crystal & symmetry & case & functional & volume per atom [Å³/atom] & expt. \\
\hline
YSbO$_{3}$ & R3m & under an applied pressure of 1.5 GPa & MACE-MPA-0 (machine-learned potential) & 18 & - \\
In$_{4}$CN$_{2}$O & I-42m & - & SCAN & 16 & - \\
RuK$_{2}$O$_{2}$F & P-3m1 & - & PET-OMat-S (machine-learned potential) & 15 & - \\
intermetallic Ti$_{2}$CuAg$_{3}$ & P-6m2 & -0.75% equibiaxial strain in (11-20) & EAM (force field) & 17 & - \\
rubidium yttrium sulfide RbYS$_{2}$ & P6$_{3}$/mmc & +1.5% equibiaxial strain in (10-10) & r2SCAN50+SOC & 28 & unstrained RbYS2 (R-3m): volume 26.95 Å³/atom (302 K, diffraction) \\
NbWVC3 & Amm2 & - & PBEsol & 10 & - \\
Li$_{3}$PTeSe$_{3}$ & Cm & -0.75% equibiaxial strain in (100) & PET-MAD-S 1.6+D3(BJ) (machine-learned potential) & 23 & - \\
HfSnS4 & P3m1 & -0.75% biaxial strain in the (0001) plane & r2SCAN+D3(BJ) & 22 & - \\